DFT results

According to GGA-PBEsol, InMoF6 (Imma) has a density of 3.21 g/cm³.
According to r²SCAN+rVV10, monoclinic Cu2InS3 (Cc, #9) has a density of 4.79 g/cm³, a cohesive energy of 3.88 eV/atom and a states at Fermi level of 0.474 per eV per atom.
At the HSE level, orthorhombic magnesium thioaluminate (Pmn21, #31) shows a calculated band gap of 4.24 eV. Measurements on MgAl2S4 (Pnma) find a band gap of 4.14 eV (single crystal, 300 K, optical energy gap).
According to r²SCAN, monoclinic BRe3Si2Ti3 (Pm, #6) has a density of 10.51 g/cm³, an energy above competing phases of 53 meV/atom, a cohesive energy of 6.53 eV/atom and a states at Fermi level of 0.44 per eV per atom.
At the HSE level, monoclinic lithium gallium hydride (Cc, #9) shows a calculated least direct gap of 6.86 eV.
At the r²SCAN+rVV10 level, orthorhombic Co3P2Ru (Pmn21, #31) shows a net moment of 0.47 μB/atom.
At the HSE level, tetragonal LiO2Tl (I41/amd, #141) shows a calculated band gap of 1.26 eV.
At the GGA-PBE level, cubic Ge4Ni5Ti4 (P-43m, #215) shows a density of 6.84 g/cm³, an energy above competing phases of 55 meV/atom, a cohesive energy of 5.20 eV/atom and a states at Fermi level of 0.37 per eV per atom.
According to r²SCAN+U, orthorhombic nickel titanate (Imm2, #44) has a volume of 10.6 Å³/atom. In the lab, NiTiO3 (R-3) shows a volume of 10.08 Å³/atom (diffraction).
According to HSE, monoclinic Cl2CsGeI (Cm, #8) has a volume of 40.5 Å³/atom.
According to r²SCAN+rVV10, RbNb3O2N4 (Cmcm) has a calculated band gap of 1.68 eV.
At the r²SCAN level, tetragonal Ba3Cu3LaO8 (I4mm, #107) shows a net moment of 0.00 μB/atom.
At the r²SCAN+rVV10 level, orthorhombic RbS (Pbam, #55) shows a density of 3.40 g/cm³, an energy above competing phases of -34 meV/atom and a cohesive energy of 3.06 eV/atom. Experiment gives RbS (phase not stated) a density of 2.79 g/cm³.
At the r²SCAN+U level, triclinic As3Co2NaO10 (P-1, #2) shows an energy of formation of -1.53 eV/atom.
According to GGA-PBE, orthorhombic AuTbZn (Pnma, #62) has a volume of 20.8 Å³/atom.
At the r²SCAN+rVV10 level, rhombohedral Li2Lu3P4 (R-3m, #166) shows a density of 6.36 g/cm³, an energy above competing phases of 78 meV/atom, a cohesive energy of 4.84 eV/atom and a states at Fermi level of 0.28 per eV per atom.
At the r²SCAN+rVV10 level, monoclinic H2NbO6U (P21/c, #14) shows a volume of 11.6 Å³/atom.
According to HSE, monoclinic Cr2FeSe4 (C2/m, #12) has a calculated least direct gap of 1.76 eV.
According to r²SCAN, CaGa2N2 (R-3m) has a density of 5.22 g/cm³, an energy above competing phases of 15 meV/atom and a cohesive energy of 4.23 eV/atom.
At the HSE level, monoclinic manganese(III) oxide (C2/c, #15) shows a band gap by HSE06 of 2.34 eV. Experimentally, Mn2O3 (ζ, perovskite, P-1) has a band gap of 0.45 eV (direct).
According to r²SCAN+rVV10, monoclinic Cl4LiMo (P2/c, #13) has an energy of formation of -1.51 eV/atom.
At the PBEsol+DMFT at 600 K level, tetragonal ClCrSe (I41md, #109) (double counting: following, kelvin: 600) shows a magnetic ions' share of the states at the poorer edge of the gap by DMFT, taken as 0 if there is no gap or a wide band sets it of 55 %.
At the r²SCAN level, orthorhombic CaF3Li (Cmcm, #63) shows a volume of 10.9 Å³/atom.
At the GGA-PBE level, hexagonal B15Mo4V (P-6m2, #187) shows an energy of formation of -0.35 eV/atom.